Simulation summary

crystal  symmetry  system  functional  remark  result  experiment
CaY3Si8CN13  P3  -  hybrid DFT (HSE06)  -  computed energy gap 4.36 eV  -
(110) MgGa2SiP4 surface  Pmn2_1  -  DFT (r2SCAN)  -  ionization energy 5.49 eV  -
InSiO3  C2/c  -  DFT (r2SCAN)  -  compression modulus 116 GPa  -
beta-NaLiSO4  P31c  -  DFT (r2SCAN)  -  volume 11.7 A^3/atom  volume 11.83 Å³/atom (296 K, diffraction)
tungsten diboride (WB2)  R-3m  spin-restricted  DFT (r2SCAN)  -  formation energy per atom -0.34 eV per atom  -
NaNd3CuHf(SO4)4(TeO3)4  P1  -  r²SCAN+U  -  density ρ 5.03 g/cm³; energy above the convex hull of competing phases 42 meV per atom  -
SrCaTiGeO6  R3  -  DFT (r2SCAN)  -  volume 11.1 A^3/atom  -
AlTi3SiN6  P2_1/m  -  DFT (r2SCAN)  -  formation energy per atom -1.56 eV per atom  -
BeSnAsP  Cc  -  DFT (r2SCAN)  -  volume 21.0 A^3/atom  -
(100) Bi6RhThO8(NO3)8 surface  Cm  -  r²SCAN+rVV10  perhaps lowered by a distortion  surface energy per unit area 0.28 J/m2  -
Pd43Se6  Cmm2  -  r²SCAN+rVV10  the magnetic order is undecided  maximum on-site magnetic moment 0.45 μ_B; saturation magnetisation μ_0M_s 0.15 T; absolute value of the spin polarization at EF 45 %; energetic preference for ferromagnetism over the lowest-lying alternative ordering 0.0 meV per magnetic atom  -
SiS2  C2/c  -  r²SCAN+rVV10  -  compression modulus 18 GPa  -
Ag2MgHfO4  P2/m  N on O's site  r²SCAN, against HSE06's band edges  -  donor energy level below the bottom of the conduction band 2.97 eV; acceptor transition level of the dopant relative to the valence-band maximum 0.85 eV; deepest defect level measured from the nearest band edge 0.85 eV  -
Zr3N2S2  R-3m  -  r²SCAN+D4  -  magnetic moment 0.00 μB/atom  -
Li2TlMgSbSe4  P6_3mc  -  hybrid DFT (HSE06)  -  computed direct band gap 1.07 eV  -
Ca3Si2Se6  C2/m  -  DFT (r2SCAN)  -  magnetic moment 0.00 μB/atom  -
BaSr2Nb6F20  P21/m  -  DD-r²SCANH with spin-orbit coupling  -  computed energy gap 3.45 eV  -
Sc3ZnC  Pm-3m  -  DFT (r2SCAN)  -  computed energy gap 0.00 eV  -
Sc2Ru4SnTe  P4/mmm  -  DFT (r2SCAN)  -  formation energy per atom -0.56 eV per atom  -
hexagonal Pd2Ge  P-62m  -  DFT (r2SCAN)  -  volume 15.1 A^3/atom  -
Ag3PbZn2O6  C2/m  -  r²SCANh  -  magnetic moment 0.08 μB/atom  -
Fe3Pd13  Amm2  -  DFT (r2SCAN)  -  compression modulus 182 GPa  -
Ti2Hg4N  P-3m1  -  DFT (r2SCAN)  -  volume 17.8 A^3/atom  -
cesium magnesium iodide (CsMgI3)  P6_3/mmc  -  r²SCAN+rVV10  -  computed energy gap 3.63 eV  band gap 4.8 eV (CsNiCl3 type, approximate value)
AcAsS  P2_1/m  -  r²SCAN+rVV10  -  volume 26.0 A^3/atom  -
AgCuReCl6  P2_1  -  optB86b-vdW  -  magnetic moment 0.00 μB/atom  -
Zr5PtSb3  P6_3/mcm  -  DFT (r2SCAN)  -  shear modulus μ 68 GPa; Young's modulus 173 GPa  -
(0001) Ca19Pb3HgSn6As8Se16 surface  R-3m  -  r²SCAN+rVV10  -  ionization energy 4.56 eV  -
CsIr3O6  Cmcm  -  DFT (r2SCAN)  -  density ρ 7.63 g/cm³; energy above the convex hull of competing phases 72 meV per atom; cohesion energy 4.87 eV per atom; electronic DOS g(EF) 0.81 per eV per atom  -
CuVMo3S8  P21/c  -  hybrid DFT (HSE06)  -  computed energy gap 1.10 eV  -
tetragonal niobium oxyphosphate  -  -  DFT (r2SCAN)  -  compression modulus 60 GPa  -
Na3Fe6Co18SiP14  Cmm2  -  DFT (r2SCAN)  -  volume 12.2 A^3/atom  -